First-principles data

According to hybrid DFT (HSE06), Ga3PtSc2 in #156 has a cell volume per atom of 18 Å^3/atom. According to DFT-PBEsol, CaMgCd2Se4 in #10 has a compression modulus of 64 GPa. According to DFT (r2SCAN), AlIn3SbPAs2 in #8 has an avg. NN distance at the Al site (4 neighbors) of 2.498 Å. According to DFT (LDA), BeCs2O2 in #139 has a cell volume per atom of 22 Å^3/atom. According to r²SCAN+D4+SOC, AgKF2 in #166 has a cell volume per atom of 21 Å^3/atom. Experiment gives SnCa3O (Pm-3m) a volume of 22.59 Å³/atom (diffraction). According to DFT-PBEsol, antiperovskite SnCa3O in #221 has a cell volume per atom of 22 Å^3/atom. When AgAlS2 (I-42d) is measured, the band gap is 3.13 eV (single crystal, room-temperature gap). According to PBE0, AgAlS2 in P63/mmc has a theoretical Eg (direct) of 3.621 eV. According to DFT (r2SCAN), stannite copper cadmium germanium sulfide has a Hill shear modulus of 29.75 GPa, a Young's modulus (Voigt–Reuss–Hill average) of 79.10 GPa, a C11 of 104.9 GPa, a C12 of 68.59 GPa and a C13 of 63.90 GPa. At the DFT-PBEsol level, TiSi2C3 in #156 shows a theoretical Eg (direct) of 1.228 eV. According to DFT (r2SCAN), AuLaNaP in #216 has a direction-averaged hole mass mh (harmonic mean) of 0.494 m0. At the DFT-PBEsol level, PdNiSi2 in Pmn21 shows a D(E) averaged from about 0.2 eV below to about 0.2 eV above EF of 0.291 states/eV per atom, a Hill shear modulus of 69.87 GPa, a Young's modulus (Voigt–Reuss–Hill average) of 185.1 GPa, a Poisson's ratio (Voigt–Reuss–Hill average) of 0.325, a speed of sound (longitudinal, polycrystalline) of 6.228 km s⁻¹ and a transverse elastic wave velocity in the polycrystal of 3.174 km s⁻¹. At the PET-OMAD-S (machine-learned potential) level, BeNaP in #129 shows a compression modulus of 52 GPa. At the DFT-PBEsol level, NaRb5O2Te in #123 shows a Hill shear modulus of 7.30 GPa, a Young's modulus (Voigt–Reuss–Hill average) of 19.38 GPa, a C11 of 33.00 GPa, a C12 of 8.28 GPa and a C13 of 14.47 GPa. According to LC-ωPBE, kesterite silver zinc tin sulfide (at 2 GPa) has a lowest zone-centre optic mode frequency (negative when imaginary) of 35.19 cm-1. According to r²SCAN+SOC, Rh3TaTi2 in #123 (remark: doubtful: it includes the strain energy of another functional's geometry) has a formation energy from the elements of -0.7 eV per atom. According to r²SCAN+D3(BJ), Al2AuLiS4 in #82 has a cell volume per atom of 20 Å^3/atom. According to DFT (r2SCAN), Cu3Ni in #47 has a lowest zone-centre optic mode frequency (negative when imaginary) of 133.5 cm-1. According to LC-ωPBE, SnGe3Se3Te in Pm has a theoretical Eg (direct) of 4.509 eV. At the rSCAN level, RbTaAs2 in I-42d shows a formation energy from the elements of -0.3 eV per atom. At the PET-OMat-S (machine-learned potential) level, Zn2Sc in #191 (-3% biaxial strain in the (0001) plane, other dimensions held) shows a lowest zone-centre optic mode frequency (negative when imaginary) of 113.8 cm-1. Experimentally, HfO2 (P21/c) has a volume of 11.53 Å³/atom (diffraction). At the hybrid DFT (HSE06) level, rutile hafnium oxide shows a cell volume per atom of 12 Å^3/atom. At the DFT-PBEsol level, BaCu4Sb2 in Cmmm shows a formation energy from the elements of -0.2 eV per atom. At the DFT-PBEsol level, Li4Si2SeS5 in #1 shows a compression modulus of 36 GPa. At the DFT-PBEsol level, CdLiSb in #186 shows a C44 of 14.99 GPa, a Poisson's ratio (Voigt–Reuss–Hill average) of 0.328, a speed of sound (longitudinal, polycrystalline) of 3.353 km s⁻¹, a transverse elastic wave velocity in the polycrystal of 1.698 km s⁻¹ and an elastic-constant Debye temperature TD of 197.6 K.